Rb3PdH5 (P4/mbm): calculated and measured properties

Volume: calculated: PBE 20.79 Å³/atom; r²SCAN 19.98 Å³/atom | expt.: 20.24 Å³/atom (diffraction)